First-principles data

Task: estimate the r²SCAN result for planar-constrained hexagonal h-GaN with 4.17% of the cations replaced by Nd (stress-free, one quasi-random Ga46Nd2N48 cell) (remark: not checked against measurements).
Answer: lattice constant a 3.337 Å and lattice constant c 4.789 Å

Q: What does PBEsol give for the 4-formula-unit SrTiO₃ perovskite supercell with 1 Ba substituted for Sr ((001) film clamped to the lattice of SrVO3, space group Cmm2, pseudocubic axes a ≤ b) (remark: not checked against measurements; for one orientation of the dopants)?
A: The lattice constant a is 3.811 Å, the lattice constant b is 3.811 Å, the lattice constant c is 4.058 Å, the volume per formula unit is 58.93 Å³ and the mean bond angle at the anions that join octahedra is 170.3 degrees.

Task: estimate the RPBE result for SnP [I4mm].
Answer: lattice constant a 3.8905 Å and lattice constant c 6.2054 Å
Measurements on it find a = 3.831, c = 5.963 Å (GeP type, tetragonal, high-pressure phase quenched to ambient, powder X-ray diffraction).

Task: estimate the RPBE result for LiPt₇ [Fm3̄m].
Answer: lattice constant a 7.9043 Å
Experimentally, LiPt7 (Fm-3m) has a = 7.725 Å (diffraction).